Computed values

Sr₃Mg₂Ga₉ (Immm) | r2SCAN | volume 22 Å³/atom
Zr₃Co (Cmcm) | r2SCAN | mean Bader basin volume (Zr) 19.6 Å³ | mean Bader basin volume (Co) 21.0 Å³
Rb2PuCl6 (P63mc) | r2SCAN+rVV10 | nearest neighbours (Pu–Cl) 2.59 Å | nearest neighbours (Rb–Cl) 3.51 Å
C₉H₁₄AgN₅S₃ (P6₃/m) | r2SCAN+rVV10 | electron density of states mass 1.5 m_e | effective density of conduction states at 300 K 4.7e+19 per cm³ | distance to the next conduction band 0.05 eV | hole mass 6.1 m_e | hole density of states mass 7.6 m_e | effective density of valence states at 300 K 5.2e+20 per cm³
RbK3(TeO3)2 (P-3) | r2SCAN | electron mass (in the ab plane) 0.99 m_e | electron mass (along c) 1.9 m_e
Be₂(BO₃)(OH)·H₂O (Cc) | r2SCAN+rVV10 shifted to the HSE06 gap | refractive index at 589 nm (along c) 1.49 | refractive index at 589 nm (perpendicular to the bc plane) 1.56 | refractive index at 589 nm (along b) 1.58; vs measured: Be2(BO3)(OH)(H2O) (berborite): refractive index = 1.485 (at 589 nm, along c); Be2BH3O5 (P3c1): refractive index = 1.5817 (at 589 nm, in the basal plane)
Ti₉O₂N₄ (P-3c1) | r2SCAN (remark: metallic, and in good metals electrons carry most of the heat) | bulk over shear modulus 1.67 | longitudinal sound speed 8.97 km/s | transverse sound speed 5.18 km/s | mean sound speed 5.75 km/s | Debye temperature 767 K | minimum lattice thermal conductivity 2.2 W/(m K)
LiPd₂O₄ (Imma) | r2SCAN | distance to the next valence band of its spin 0.00 eV
Rb₅As₂Br₂ (Cmce) | r2SCAN+rVV10 | energy above hull 10 meV/atom | cohesive energy 2.64 eV/atom | density 3.65 g/cm³
LaTaSe₃ (C2/m) | r2SCAN | plasma frequency 1.90 eV | rms Fermi velocity 3.13 ×10⁵ m/s | resistivity times mean free path 46.5 ×10⁻¹⁶ Ω m² | lowest plasma frequency 0.85 eV | highest plasma frequency 2.73 eV | resistivity times mean free path along best axis 24.7 ×10⁻¹⁶ Ω m²
Pd₃ScS₄ (Pm-3n) | r2SCAN | permittivity at 633 nm (ε1) 13 | permittivity at 633 nm (ε2) 11
ScMgRh₂ (Fm-3m) | r2SCAN | unscreened plasma energy of free electrons 5.97 eV | lowest plasmon 9.91 eV | plasmonic quality −ε1/ε2 at 633 nm 0.33 | sunlight absorbed by an opaque piece 39 % | daylight through a 10 nm film 32 % | mean interband ε2 from 800 to 2500 nm 30